Calculated properties

Compound; Symmetry; Case; observed; Theory; Remark; Computed band gap Eg [eV]
Mg3CdZn2O6; P3m1; +2% (0001) biaxial strain; -; HSE06@PBE; -; 2.2
GeSc2SeTe3; Imm2; -; -; DFT (LDA); doubtful: the gap is so narrow that the bands may be crossed or inverted; 0.1
RuCu; Pm-3m; cell parameters taken from NiCu; -; DFT (r2SCAN); -; 0.0
In2GaAlN4; Cm; -; -; DFT (PBEsol); -; 0.5
RuIn3; P42/mnm; uniaxially strained by +3% along [001], zero transverse strain; -; GLLB-SC; -; 0.6
Ge3Si5; Cmm2; -; -; optB88-vdW; -; 0.6
calcium tin oxide; R-3; under 3 GPa; CaSnO3 (R-3) at ambient pressure: band gap = 4.4 eV (powder, optical absorption); DFT (PBE); -; 3.1
RuNiSi4; R-3m; under 10 GPa; -; DFT (PBEsol); -; 0.0